Compound	Symmetry	Case	experimental value	Method	Formation energy from the elements [eV per atom]
wurtzite MgTe	P63mc	-	formation enthalpy = -208 kJ/mol, or -1.08 eV/atom (powder, tabulated experimental enthalpy)	B3LYP	-1.20
Tm2S3	Ia-3	-	-	r²SCAN+D4	-2.42
CeRu2Si2	I4/mmm	-	-	MS2	-0.79
α-TeO2	P41212	-	formation enthalpy = -322.7 kJ/mol, or -1.115 eV per atom	optB88-vdW	-1.15
rocksalt AgCl	-	geometry optimized with r2SCAN	formation enthalpy = -127 kJ/mol (cubic, 293 K)	RPA	-0.61
wurtzite CdSe	-	-	formation enthalpy = -136 kJ/mol (hexagonal)	AM05	-0.59
TaCl4	C2/m	-	formation enthalpy = -705 kJ/mol (monoclinic, 298 K)	vdW-DF-cx	-1.48
euclase (BeAlSiO4(OH))	-	-	formation enthalpy = -2533 kJ/mol (euclase, 298 K)	SCAN	-2.83
V2AlC MAX phase	-	-	formation enthalpy = -188.3 kJ/mol (298 K, from measured equilibrium temperature)	vdW-DF2	-0.43
NbAu2	P6/mmm	-	-	r²SCAN, corrected for spin-orbit coupling	-0.21
BaV6O11	P63/mmc	-	-	LDA	-2.77
delta-MoN	P63mc	-	MoN (phase not stated): formation enthalpy = -17 kcal/mol, or -0.369 eV/atom	HSE06	-0.41